DFT-PBE run on SiGe [Cm], neutral missing Si atom (site 5 of 5), 30-atom host supercell, Si-rich regime (remark: doubtful: it includes the strain energy of another functional's geometry) finished: ΔEf = 2.34 eV
DFT-PBEsol run on hexagonal close-packed ruthenium metal(0001) surface, 6.4 Å thin film finished: work function Φ = 5.10 eV; vs experiment: work function = 5.51 eV ((0001) face)
HSE06@PBE run on Cs2PtC2(11-20) surface [P-3m1], 11.2 Å thin film finished: calculated band gap = 1.68 eV
SevenNet-l3i5 (machine-learned potential) run on ZrTa2Si9C12 [P31m] finished: volume = 11.6 Å³/atom